How well do first-principles methods describe CaMn2As2 (P-3m1)?

Lattice constant c
- calculated, GGA-PBE: 6.963 Å
- calculated, r²SCAN: 6.968 Å
- measured: 7.033 Å (trigonal CaAl2Si2-type, 300 K, hexagonal setting, powder XRD Rietveld)
- measured: 7.027 Å (X-ray diffraction)

Debye temperature
- calculated, r²SCAN: 347 K
- measured: 297 K (trigonal CaAl2Si2-type, single crystal, calorimetric, heat capacity)

Lattice constant a
- calculated, r²SCAN: 4.225 Å
- calculated, GGA-PBE: 4.159 Å
- measured: 4.239 Å (X-ray diffraction)